crystal	symmetry	case	measured	method	remark	result
ordered Mg0.5Zn0.5S	P-4m2	Cl-for-S substitution (ClS), 1 in 16	-	r²SCAN+D3(BJ)	-	computed maximum gap around the Fermi energy 3.148 eV; computed energy separation between the highest filled and lowest empty states 0.000 eV
ScGa3Al3N7	Cm	S-for-N substitution (SN) (site 3 of 7), 1 in 21	-	vdW-DF2	-	computed maximum gap around the Fermi energy 2.274 eV; computed energy separation between the highest filled and lowest empty states 0.017 eV
CuO2F2	C2/m	-	-	sX-LDA	doubtful: the cells may be in different spin or electronic states, so their differences needn't come from the stated change	computed maximum gap around the Fermi energy 6.029 eV; computed energy separation between the highest filled and lowest empty states 6.029 eV
2H delafossite YCuO2	-	-	YCuO2 (phase not stated): optical gap = 3.5 eV	HSEsol	-	computed maximum gap around the Fermi energy 3.926 eV; computed energy separation between the highest filled and lowest empty states 3.926 eV
orthorhombic CuGeO3	-	Sb-for-Ge substitution (SbGe), 25% Sb	undoped CuGeO3 (orthorhombic chain germanate, Pmma): band gap = 3.5 eV (optical absorption)	HSE06+D3(BJ)	not the ground state; doubtful: the moment doesn't fit the electron count, so bands are partly filled on this k-mesh	computed maximum gap around the Fermi energy 1.677 eV; computed energy separation between the highest filled and lowest empty states 0.000 eV; total magnetic moment per cell 3.249 Bohr magnetons; maximum local spin moment 0.705 Bohr magnetons
ReI3	P21/m	-	-	rVV10	-	computed maximum gap around the Fermi energy 0.748 eV; computed energy separation between the highest filled and lowest empty states 0.748 eV
chalcopyrite MgSiAs2	-	Pd-for-Si substitution (PdSi), 1 in 16	undoped MgSiAs2 (I-42d): band gap = 1.83 eV	HSE06 hybrid DFT	-	computed maximum gap around the Fermi energy 0.524 eV; total magnetic moment per cell 2 Bohr magnetons; maximum local spin moment 0.400 Bohr magnetons
SrGa2Te4	Cccm	neutral Te vacancy (VTe) (site 1 of 2), 28-atom cell	undoped SrGa2Te4 (I4/mcm): band gap = 0.93 eV (powder, 295 K, diffuse reflectance)	DFT (PBEsol)	-	computed maximum gap around the Fermi energy 0.392 eV; computed energy separation between the highest filled and lowest empty states 0.392 eV
HgMnF6	R-3	-	-	MS-PBEl	-	computed maximum gap around the Fermi energy 2.651 eV; computed energy separation between the highest filled and lowest empty states 2.651 eV
sodalite-type Cd4Al6O12S	-	neutral Al vacancy (VAl), 46-atom cell	-	DFT (PBEsol)	-	computed maximum gap around the Fermi energy 1.938 eV; computed energy separation between the highest filled and lowest empty states 0.309 eV
ordered Hf0.25Zr0.75O2	C222	-	-	r²SCAN+D3(BJ)-ATM	-	computed maximum gap around the Fermi energy 4.578 eV; computed energy separation between the highest filled and lowest empty states 4.578 eV
Ba2TiSnO6	Fm-3m	-	-	RS-DDH	-	computed maximum gap around the Fermi energy 4.681 eV; computed energy separation between the highest filled and lowest empty states 4.681 eV
CaB2SnO6	R-3	neutral Ca vacancy (VCa), 40-atom cell	-	r²SCAN+D3(BJ)	-	computed maximum gap around the Fermi energy 4.434 eV; computed energy separation between the highest filled and lowest empty states 0.000 eV
Ra2MnF6	P-3m1	neutral H at an interstitial site (H_i), 27-atom cell	-	HSE06 hybrid DFT	-	computed maximum gap around the Fermi energy 4.262 eV; computed energy separation between the highest filled and lowest empty states 4.262 eV; total magnetic moment per cell 16 Bohr magnetons; maximum local spin moment 4.630 Bohr magnetons
Rb2KCoH6	Fm-3m	Cs-for-Rb substitution (CsRb), 1 in 8	-	HSE06 hybrid DFT	-	computed maximum gap around the Fermi energy 4.364 eV; computed energy separation between the highest filled and lowest empty states 4.364 eV
Cs2Al2P2O9	P-1	Zn-for-Al substitution (ZnAl), 1 in 4	-	r2SCAN meta-GGA	-	computed maximum gap around the Fermi energy 5.250 eV; computed energy separation between the highest filled and lowest empty states 0.167 eV
In2Al2P3As	P3m1	Si-for-Al substitution (SiAl) (next to 1 As and 3 P), 1 in 8	-	DD-r²SCANH	doubtful	computed maximum gap around the Fermi energy 0.666 eV; total magnetic moment per cell 0.500 Bohr magnetons; maximum local spin moment 0.080 Bohr magnetons
wolframite-type MgWO4	P2/c	Sr substituting for Mg, 25% Sr	undoped MgWO4 (wolframite, monoclinic, P2/c): band gap = 4.06 eV	evGW@r²SCAN	doubtful: differences from other cells or methods may come from unequal k-meshes, smearings or other settings	computed maximum gap around the Fermi energy 6.128 eV; computed energy separation between the highest filled and lowest empty states 6.128 eV
M-YTaO4	-	La-for-Y substitution (LaY), 25% La	undoped YTaO4 (C2/c): band gap = 5.0 eV (transmittance)	mBJ	-	computed maximum gap around the Fermi energy 5.253 eV; computed energy separation between the highest filled and lowest empty states 5.253 eV
BaPt4As6	C2/c	Si-for-As substitution (SiAs) (site 1 of 3), 4.17% Si	-	r2SCAN meta-GGA	-	computed maximum gap around the Fermi energy 0.309 eV; computed energy separation between the highest filled and lowest empty states 0.000 eV
In3GaP2As2	Fmm2	Sn-for-As substitution (SnAs), 1 in 8	-	HSE06 hybrid DFT	doubtful: the run may have ended in a false, metastable or unconverged electronic or spin state	computed maximum gap around the Fermi energy 0.289 eV
RbK2H2F	I4/mmm	neutral Rb-on-K antisite, 30-atom cell	-	r2SCAN meta-GGA	-	computed maximum gap around the Fermi energy 4.158 eV; computed energy separation between the highest filled and lowest empty states 4.158 eV
SrCaNI	R3m	Bi-for-Ca substitution (BiCa), 1 in 7	-	DD-r²SCANH	doubtful	computed maximum gap around the Fermi energy 1.660 eV
scheelite-type ZrGeO4	-	-	-	r²SCAN+rVV10	-	computed maximum gap around the Fermi energy 4.616 eV; computed energy separation between the highest filled and lowest empty states 4.616 eV
Mg2Cd3SSe4	Cm	neutral interstitial S (S_i), 30-atom cell	-	DFT-LDA	-	computed maximum gap around the Fermi energy 0.994 eV; computed energy separation between the highest filled and lowest empty states 0.994 eV
ZrSnS2Se2	P-3m1	Hf-for-Sn substitution (HfSn), 1 in 4	-	B3LYP	-	computed maximum gap around the Fermi energy 0.747 eV; computed energy separation between the highest filled and lowest empty states 0.747 eV
SrAuSbTe3	P21/m	-	-	HSE06 hybrid DFT	-	computed maximum gap around the Fermi energy 0.905 eV; computed energy separation between the highest filled and lowest empty states 0.905 eV
Cd3ZnTe4	I-42m	Ga substituting for Cd (site 1 of 2), 1 in 12	-	DFT (PBEsol)	-	computed maximum gap around the Fermi energy 0.447 eV; computed energy separation between the highest filled and lowest empty states 0.000 eV
CsSrCO3F	Amm2	-	-	r2SCAN meta-GGA	-	computed maximum gap around the Fermi energy 4.881 eV; computed energy separation between the highest filled and lowest empty states 4.881 eV
RbIn5S8	C2/m	-	-	HISS+SOC	-	computed maximum gap around the Fermi energy 2.829 eV; computed energy separation between the highest filled and lowest empty states 2.829 eV
Rb2SbF5	Cmcm	Ge substituting for Sb, 1 in 4	-	B3LYP	-	computed maximum gap around the Fermi energy 2.631 eV; computed energy separation between the highest filled and lowest empty states 2.631 eV; total magnetic moment per cell 1 Bohr magnetons; maximum local spin moment 0.188 Bohr magnetons
K2Cd2STe2	C2/m	Cl-for-S substitution (ClS), 1 in 4	-	r²SCAN+D3(BJ)-ATM	-	computed maximum gap around the Fermi energy 1.909 eV; computed energy separation between the highest filled and lowest empty states 0.000 eV